Simulation summary

We ran hybrid DFT (HSE06) on thenardite-type silver(I) sulfate and found that its atomic volume is 14.2 Å³ per atom. As measured, it has a volume of 13.40 Å³/atom (diffraction).
We ran r2SCAN+rVV10 on Cu4Hf8NaSi8As4Te2Se2Cl in I4/mmm and found that its atomic volume is 18.2 Å³ per atom.
We ran DFT (r2SCAN) on SrB5C2N2H3 in Cmc2_1 and found that its atomic volume is 9.4 Å³ per atom.
We ran r2SCAN+U on cobalt blue (CoAl2O4) and found that its atomic volume is 9.5 Å³ per atom.
When Sr4NaO4F in I4/m is calculated with DFT (PBEsol), the atomic volume is 16.4 Å³ per atom.
When GaHgO2 in C2/m is calculated with r2SCANh, the atomic volume is 15.4 Å³ per atom.
When Zr5Cd4PbB8 in P-6m2 is calculated with DFT (r2SCAN), the atomic volume is 14.6 Å³ per atom.
When rubidium dititanate (Rb2Ti2O5) in C2/m is calculated with DFT (r2SCAN), the atomic volume is 16.6 Å³ per atom.
We ran DFT (r2SCAN) on SnZr2 in Pnma and found that its atomic volume is 23.2 Å³ per atom.
When Pd7IrSb8 in P-3m1 is calculated with DFT (r2SCAN), the atomic volume is 20.5 Å³ per atom.
When GaCsSb2 in P4_2/mnm is calculated with r2SCAN+rVV10, the atomic volume is 35.9 Å³ per atom.
When ReVZn2O8 in C2 is calculated with DFT (r2SCAN), the atomic volume is 20.2 Å³ per atom.
When Al6Mg4O12Te in I-43m is calculated with DFT (r2SCAN), the atomic volume is 14.3 Å³ per atom.
We ran DFT (r2SCAN) on Hf2LiN3 in C2/m and found that its atomic volume is 11.3 Å³ per atom.
When BeNa2SiSe4 in C2/c is calculated with DFT (r2SCAN), the atomic volume is 23.2 Å³ per atom.
When RuPt3 in R-3m is calculated with DFT (LDA), the atomic volume is 14.3 Å³ per atom.